First-principles data

Calculations on WMoGeSi3 (P4mm) with DFT (LDA) yield a lattice parameter along the a axis of 3.204 Å and a unit cell dimension c of 7.866 Å.

With DFT (PBEsol), we obtain for A15 Nb3Ga a lattice parameter along the a axis of 5.119 Å. Measurements on Nb3Ga (Pm-3n) find a = 5.181 Å (Cr3Ga type).

Calculations on WP2 (#12) with DFT (PBEsol) yield a lattice parameter along the a axis of 8.455 Å, a b of 3.147 Å, a unit cell dimension c of 7.450 Å, a mass density of 9.437 g cm⁻³, a mean nearest-neighbor separation of 2.377 Å and a cell angle beta (conventional cell) of 119.2 °. In the lab, WP2 (C2/m) shows a = 8.49, b = 3.162, c = 7.456 Å (alpha, monoclinic OsGe2-type, single crystal, single-crystal X-ray diffraction, on the paper's own axes) and a density of 9.3 g/cm³ (α).

Calculations on a Sb dopant on a Te site (site 5 of 5) in Cd4ZnTe5 (#8) (site fraction 1/15) with DFT (PBEsol) yield a lattice parameter along the a axis of 7.835 Å, a b of 4.529 Å, a unit cell dimension c of 18.73 Å, a doped-site bond distance d_avg, averaged over the 4 nearest neighbours of 2.691 Å and a ΔV_atom/V_atom of -0.253 %.

Calculations on Co (#225) with DFT (PBE) yield a lattice parameter along the a axis of 3.514 Å, a mass density of 9.020 g cm⁻³, a mean nearest-neighbor separation of 2.485 Å and a shortest interatomic distance of 2.485 Å. In the lab, it shows a = 3.545 Å (α, fcc, above 422 C) and a density of 8.8 g/cm³ (fcc, 298 K).

Calculations on Y4O3S3 (#6) with DFT (PBEsol) yield a lattice parameter along the a axis of 6.327 Å, a b of 3.761 Å, a unit cell dimension c of 7.747 Å, a mass density of 4.519 g cm⁻³, a mean nearest-neighbor separation of 2.362 Å and a cell angle beta (conventional cell) of 94.90 °.

With DFT (PBE), we obtain for CoCuSi2 (#31) a lattice parameter along the a axis of 3.418 Å, a b of 5.181 Å, a unit cell dimension c of 5.674 Å, a mass density of 5.905 g cm⁻³, a mean nearest-neighbor separation of 2.294 Å and a shortest interatomic distance of 2.281 Å.

Calculations on NiAs-type ScTe (P63/mmc) with DFT (PBEsol) yield a lattice parameter along the a axis of 4.027 Å, a unit cell dimension c of 6.959 Å, a mass density of 5.865 g cm⁻³, a mean nearest-neighbor separation of 2.904 Å and a shortest interatomic distance of 2.904 Å. Experiment gives it a = 4.13, c = 6.749 Å (NiAs type) and a density of 5.65 g/cm³ (hexagonal, 298 K).